Simulation summary

We ran HSE on Pb5Sn2S5Se2 (Cm) and found that its calculated largest energy gap near the Fermi level is 0.437 eV and its calculated energy gap between occupied and unoccupied states is 0.437 eV.
We ran HSE on V substituting for Ge in GeS2 (I-42d) (1 in 16) and found that its calculated largest energy gap near the Fermi level is 2.348 eV, its calculated energy gap between occupied and unoccupied states is 2.348 eV, its total spin moment m_s of the cell is 1 μ_B and its maximum spin magnetic moment on a single atom is 0.999 μ_B. In experiments on undoped GeS2 (amorphous), the optical gap is 3.2 eV (298 K, approximate).
We ran r2SCAN0 on a Ca dopant on a Mg site (CaMg) in MgCd₃Zn₂O₆ (R3) (on 1 of 4 sublattice sites) and found that its calculated largest energy gap near the Fermi level is 2.854 eV and its calculated energy gap between occupied and unoccupied states is 2.854 eV.
We ran rMS-RPBEl on a Na dopant on a Se site (NaSe) in β-gallium selenide (on 1 of 16 sublattice sites) (remark: doubtful: the moment doesn't fit the electron count, so bands are partly filled on this k-mesh) and found that its calculated largest energy gap near the Fermi level is 0.345 eV and its calculated energy gap between occupied and unoccupied states is 0.000 eV. When undoped GaSe (hexagonal, P63/mmc) is measured, the band gap is 2.04 eV.
We ran r²SCAN on a C dopant on a N site (CN) in boron nitride (F4̄3m) (on 1 of 27 sublattice sites) (remark: doubtful: the moment doesn't fit the electron count, so bands are partly filled on this k-mesh) and found that its calculated largest energy gap near the Fermi level is 4.555 eV and its calculated energy gap between occupied and unoccupied states is 0.000 eV. Experiment gives undoped BN (zincblende, F-43m) a band gap of 6.4 eV (300 K, indirect).
When Ba₂BO₃Br (P3̄m1) is calculated with HSE, the calculated largest energy gap near the Fermi level is 4.919 eV and the calculated energy gap between occupied and unoccupied states is 4.919 eV.
When Cu2ZnSnSe4 (I-42m) is calculated with HSE (remark: doubtful), the calculated largest energy gap near the Fermi level is 0.646 eV. As measured, Cu2ZnSnSe4 (tetragonal (kesterite or stannite), I-4) has a band gap of 0.93 eV (300 K, spectroscopic ellipsometry).
When BeCu₂GeTe₄ (I4̄) is calculated with HSE, the calculated largest energy gap near the Fermi level is 0.794 eV and the calculated energy gap between occupied and unoccupied states is 0.794 eV.
We ran GGA-PBEsol on Ir substituting for Zr in cubic BaZrO3 (Pm-3m) (1 in 8) and found that its calculated largest energy gap near the Fermi level is 2.084 eV and its calculated energy gap between occupied and unoccupied states is 0.000 eV. When undoped BaZrO3 (perovskite, Pm-3m) is measured, the band gap is 5.0 eV (powder, optical spectroscopy).
When Sc2SiO5 (I41/amd) is calculated with DD-r2SCANH, the calculated largest energy gap near the Fermi level is 5.794 eV and the calculated energy gap between occupied and unoccupied states is 5.794 eV.
We ran RS-DDH on Na₄AgI₅ (R3̄m) and found that its calculated largest energy gap near the Fermi level is 4.601 eV and its calculated energy gap between occupied and unoccupied states is 4.601 eV.
We ran GW (G₀W₀@r2SCAN) on a Pd dopant on a Ge site (PdGe) in α-cristobalite germanium dioxide (P4₁2₁2) (on 1 of 8 sublattice sites) and found that its calculated largest energy gap near the Fermi level is 2.616 eV and its calculated energy gap between occupied and unoccupied states is 2.616 eV. In the lab, undoped GeO2 (amorphous) shows an optical gap of 5.6 eV (absorption edge, fused glass).
We ran mBJ on tetragonal lead titanate and found that its calculated largest energy gap near the Fermi level is 2.460 eV and its calculated energy gap between occupied and unoccupied states is 2.460 eV.
We ran r²SCAN on a Sc dopant on a Lu site (ScLu) (site 2 of 2) in Lu₂TaNbO₈ (P2) (on 1 of 4 sublattice sites) and found that its calculated largest energy gap near the Fermi level is 4.192 eV and its calculated energy gap between occupied and unoccupied states is 4.192 eV.
We ran HSE06+D3(BJ) on ZrSe2 (C2/m) and found that its calculated largest energy gap near the Fermi level is 0.563 eV and its calculated energy gap between occupied and unoccupied states is 0.563 eV. Experimentally, ZrSe2 (1T, P-3m1) has a band gap of 1.1 eV.
We ran TM on a neutral S vacancy (VS) (next to 1 Hg and 3 Zn) in CdHg₂Zn₃S₆ (P3m1) (48-atom supercell) and found that its calculated largest energy gap near the Fermi level is 0.743 eV and its calculated energy gap between occupied and unoccupied states is 0.743 eV.
We ran HSE on a neutral Mg vacancy (site 3 of 3) in Mg3CdZn3O7 (Cm) (28-atom cell) and found that its calculated largest energy gap near the Fermi level is 0.965 eV, its calculated energy gap between occupied and unoccupied states is 0.367 eV, its total spin moment m_s of the cell is 2 μ_B and its maximum spin magnetic moment on a single atom is 0.495 μ_B.
When a Cl dopant on a S site (ClS) in Cu₂ZnSiS₂Se₂ (C2) (10% Cl-doped) is calculated with r²SCAN, the calculated largest energy gap near the Fermi level is 0.788 eV and the calculated energy gap between occupied and unoccupied states is 0.000 eV.
When a neutral S antisite on the Hg site (SHg) in Mg₃HgS₄ (Cmmm) (32-atom supercell) is calculated with r²SCAN, the calculated largest energy gap near the Fermi level is 0.500 eV and the calculated energy gap between occupied and unoccupied states is 0.500 eV.
When neutral Li at an interstitial site (Liᵢ) in Pb₄S₂SeTe (P1̄) (32-atom supercell) is calculated with GGA-PBEsol, the calculated largest energy gap near the Fermi level is 0.274 eV and the calculated energy gap between occupied and unoccupied states is 0.000 eV.
We ran RS-DDH on a neutral Zn vacancy in ZnBiInS4 (Imma) (28-atom cell) (remark: doubtful: the moment doesn't fit the electron count, so bands are partly filled on this k-mesh) and found that its calculated largest energy gap near the Fermi level is 0.974 eV, its calculated energy gap between occupied and unoccupied states is 0.000 eV, its total spin moment m_s of the cell is 1 μ_B and its maximum spin magnetic moment on a single atom is 0.064 μ_B.
We ran B3PW91 on LiTl₂GaF₆ (P3̄m1) and found that its calculated largest energy gap near the Fermi level is 6.590 eV and its calculated energy gap between occupied and unoccupied states is 6.590 eV.
We ran evGW@r2SCAN on a P dopant on a C site (PC) in PbCO₂Cl (C2/m) (on 1 of 8 sublattice sites) (remark: doubtful: the cell's symmetry or starting geometry may have kept it from a lower structure) and found that its calculated largest energy gap near the Fermi level is 2.839 eV and its calculated energy gap between occupied and unoccupied states is 2.839 eV.
When a W dopant on a Mo site (WMo) in zirconium molybdate (C2/m) (on 1 of 8 sublattice sites) is calculated with HSE (remark: doubtful: the cells may differ in a second way, such as a distortion that only some of them made, so their differences needn't come from the stated change), the calculated largest energy gap near the Fermi level is 4.530 eV and the calculated energy gap between occupied and unoccupied states is 4.530 eV.